Within r²SCAN+U, monoclinic BaAgNiF6 in C2, #5 (remark: has imaginary modes) is found to have a minimum phonon frequency (negative if imaginary) of -41 1/cm, a largest phonon frequency in the Brillouin zone of 475 1/cm and a maximum longitudinal phonon frequency at the Gamma point of 475 1/cm. Within DFT (r2SCAN), FeSi2 in P4/mmm is found to have an average linear thermal expansion coefficient at 300 K of 12.8 ppm/°C, a fully quasi-harmonic thermal expansion coefficient at 300 K of 15.0 ppm/°C, an electronic contribution to the thermal expansion coefficient of 0.1 ppm/°C, an average Gruneisen parameter at 300 K of 2.51, a thermal pressure coefficient at 300 K of 7.1 MPa/K and a relative volume increase due to zero-point motion of 0.90 % of volume. In experiments on FeSi2 (Cmce), the linear thermal expansion coefficient is 7.7 10⁻⁶/K (polycrystal, 273 K, dilatometry).